4H-SiC in P63mc, started as P63mc (form 1) by SevenNet-0+D3(BJ) (machine-learned potential) -> volume 10 Å³/atom; vs experiment: SiC (51-layer polytype, R3m): volume 10.34 Å³/atom (diffraction)
ZrSiC2 in No. 160, +1.2% biaxial strain in the (0001) plane by GGA-PBEsol (remark: doubtful) -> mean electronic relative permittivity 14.34, long-wavelength refractive index (mean over directions) 3.787
PbSiAs2, sheet by PBE+D3(BJ) (remark: doubtful) -> electron affinity 3.5 eV
Mn2Fe3PdNi4 in No. 99 by SevenNet-0 (machine-learned potential) -> volume 12 Å³/atom
VTe2, 2D sheet, +0.75% uniaxial strain in its plane, at right angles to a shortest lattice vector by GGA-PBE -> work function 4.6 eV
Si2CSn in No. 25, at 9 GPa by GGA-PBE -> volume 16 Å³/atom
half-Heusler GdPtBi by CHGNet 0.3.0 (machine-learned potential) (remark: without LO-TO splitting) -> top optical phonon 87 cm-1; vs experiment: highest zone-centre phonon 140 cm⁻¹ (single crystal, infrared reflectivity)
KInBrI in R3m, at 1.5 GPa by GGA-PBE -> mean electron mass 0.40 m_e
Ca3Zn4As4 in No. 71 by GGA-PBEsol -> volume 20 Å³/atom
Na3VO4 in No. 121, +1.6% biaxial strain in the (001) plane by GGA-PBE -> static permittivity 6
MoNb7N8 in No. 47 by MACE-MPA-0 (machine-learned potential) -> energy of formation -0.8 eV/atom
Ag2P in No. 191 by PBE+D3(BJ) -> density of states within about 0.2 eV of the Fermi level 0.370 states/eV per atom, mean Fermi velocity 7.710 10⁵ m/s
AlB3N4 in No. 25, at 8 GPa by optB88-vdW -> mean electron mass 0.59 m_e
PbHgSe2, 2D sheet, -1.5% biaxial strain in its plane by GGA-PBEsol -> computed band gap 0.5 eV
YScTa2O8 in P2, +1.5% biaxial strain in the (010) plane by PET-OMat-S (machine-learned potential) -> energy relative to the unstrained cell 5.253 meV/atom, mean in-plane stress, positive in tension 4.435 GPa
FeCoNi2 in No. 25, +2.4% biaxial strain in the (100) plane by GGA-PBEsol -> net moment 1.4 μB/atom